Computed values

Crystal, Symmetry, System, expt., Functional, Remark, Result
SbAsN2, -, "sheet, +1.5% biaxial strain in its plane", -, revPBE, -, ionization energy 4.68 eV
AsP, -, "sheet, +1.5% biaxial strain in its plane", -, PBE+D3, -, calculated band gap 0.85 eV
ordered GaP₀.₂As₀.₈, R3m, under biaxial strain of +0.5% in the (0001) plane, -, r2SCAN, -, "hole mass (harmonic mean over directions) 0.138 m_e; energy relative to the unstrained cell 0.566 meV/atom; mean in-plane stress, positive in tension 0.861 GPa"
Ge3SiO8, C2, -, -, PBEsol, -, hole mass (harmonic mean over directions) 2.917 m_e
AlInO₃, -, "2D slab, in the GaAlO₃ lattice", -, PBEsol, -, mean distance to the nearest neighbour 1.946 Å; height between the outermost atoms 4.977 Å; mean distance from the In site to its 4 nearest neighbours 2.025 Å
B2 CoFe, Pm-3m, +2% uniaxial strain along [111], "unstrained CoFe (CuZn type, Pm-3m): ordered moment 3 μB (for Fe, ordered state)", r2SCAN, -, density of states within about 0.2 eV of the Fermi level 0.372 states/eV per atom; mean Fermi velocity 6.136 10⁵ m/s; spin polarisation near the Fermi level -31.74 %; largest spin moment on one atom 3.005 μB
Mg3ZnO4, P3m1, -, -, PBE, -, hole mass (harmonic mean over directions) 1.006 m_e
AlSc₅N₆, C2/m, [100] axis strained uniaxially by +1%, -, PBE, doubtful: the gap is so narrow that the bands may be inverted, hole mass (harmonic mean over directions) 0.333 m_e
h-TiBaO₃, -, "uniaxial strain ∥ [0001]: +2%, transverse dimensions constant", -, PBE, doubtful, energy relative to the unstrained cell 4.695 meV/atom
rocksalt CoH, -, -, -, r2SCAN, -, net moment 0.71 μB/atom
ScSbS₃, -, 2D slab, -, HSE06, -, calculated smallest direct gap 2.152 eV
Si, C2/m, -0.8% biaxial strain in the (001) plane, "unstrained Si (Fd-3m): volume 20.02 Å³/atom (298 K, diffraction)", GFN1-xTB (tight binding), -, volume 22.6 Å³/atom